| Crystal | Symmetry | Case | Functional | Computed E<sub>gap</sub> [eV] | experiment |
|---|---|---|---|---|---|
| CuPO<sub>2</sub> | I-42d | - | DFT (PBEsol) | 0.00 | - |
| Ag5Sn | R32 | - | HSE03 | 0.00 | - |
| AuInSn | P4/nmm | - | HSE06 hybrid DFT | 0.00 | - |
| ScCo2Al | Fm-3m | - | r2SCAN meta-GGA | 0.00 | - |
| Ga4P2AsSb | P-42m | - | TASK | 1.17 | - |
| zinc-blende ZnS | F-43m | +1% biaxial strain in the (111) plane | ωB97X | 7.89 | unstrained ZnS (β, F-43m): band gap = 3.6 eV (0 K) |
| As<sub>2</sub>SSe<sub>2</sub> | R-3m | - | r²SCAN+D3(BJ) | 0.64 | As2SSe2 (amorphous): optical gap = 1.62 eV (298 K, photon energy where absorption coefficient is about 8 cm-1, optical transmission) |
| half-Heusler ZrNiGe | F-43m | (001)-plane biaxial strain: -1.5% | evGW0@r²SCAN | 1.29 | - |
| SrIn<sub>2</sub>O<sub>4</sub> | Cmcm | - | r²SCANh | 2.90 | SrIn2O4 (tunnel structure, Pnma): band gap = 3.6 eV |
| InGa<sub>2</sub>Al<sub>3</sub>Sb<sub>6</sub> | P3m1 | +2% (11-20) biaxial strain, out-of-plane dimension fixed | DFT (PBEsol) | 0.00 | - |
| GeSi<sub>3</sub> | P-3m1 | - | HSE06 hybrid DFT | 0.97 | - |
| BN | Fmm2 | - | non-SCC DFTB+LJ (tight binding) | 3.74 | BN (hexagonal layered, P63/mmc): band gap = 6.08 eV (two-photon excitation spectroscopy) |
| Ga2AlP2As | Cm | +1.6% uniaxial strain along [100] | DD-PBE0 | 1.89 | - |
| InGa<sub>2</sub>Te<sub>2</sub>Se | Cm | (001)-plane biaxial strain: +3% | HISS+SOC | 1.67 | - |
| Ta5Rh | C2/m | - | r2SCAN meta-GGA | 0.00 | - |
| Al<sub>2</sub>CS | P-4m2 | - | mBEEF | 0.90 | - |
| PtNi2Ge4 | R-3m | - | r2SCAN meta-GGA | 0.00 | - |
| trigonal BaSi<sub>2</sub> | - | -2.4% uniaxial deformation along [11-20] | rMS-RPBEl | 0.00 | unstrained BaSi2 (phase not stated): band gap = 1.3 eV (indirect, approximate) |
| BaGeS<sub>2</sub> | Pm | - | HSE06 hybrid DFT | 1.62 | - |
| MgTlSb | P4/nmm | - | DFT-LDA | 0.32 | - |
| BaPdCuGa | R3m | (0001)-plane biaxial strain: +1.5% | DFT (PBEsol) | 0.00 | - |
| rutile SnO<sub>2</sub> | - | +2.4% [001]/[110] shear strain | r2SCAN meta-GGA | 1.76 | unstrained SnO2 (rutile, P42/mnm): band gap = 3.6 eV (direct, low temperature) |
| MgCd<sub>2</sub>S<sub>2</sub>Te | P3m1 | at 6 gigapascals | MS2 | 0.45 | - |
| Cd<sub>3</sub>ZnSe<sub>4</sub> | Cm | - | GW (G0W0@HSE06) | 1.96 | - |